First-principles data

Formula & Space group & Case & Theory & Remark & Result & lab value \\
\hline
MnNiBAs & Pm, monoclinic & at 6 GPa & MACE-MPA-0 (machine-learned potential) & - & cell volume per atom 11.2 A^3/atom & - \\
In$_2$GaAlO$_6$ & R3, rhombohedral & - & PBE+D3 & - & electron effective mass m* 0.21 m_e & - \\
L12-ordered Fe$_3$Pt & - & - & vdW-DF-cx & - & elastic tensor component C$_{12}$ 164.9 GPa; elastic tensor component C$_{44}$ 95.86 GPa; maximum spin magnetic moment on a single atom 2.596 μB; ν$_H$ 0.381 & ordered moment = 2.7 μB (for Fe) \\
ZrMoN$_2$ & P$\bar{3}$m1, trigonal & - & r2SCAN & doubtful & electronic density of states near the Fermi level (within about 0.2 eV) 0.301 states/eV per atom; Fermi velocity averaged over the Fermi surface 3.576 10⁵ m/s & - \\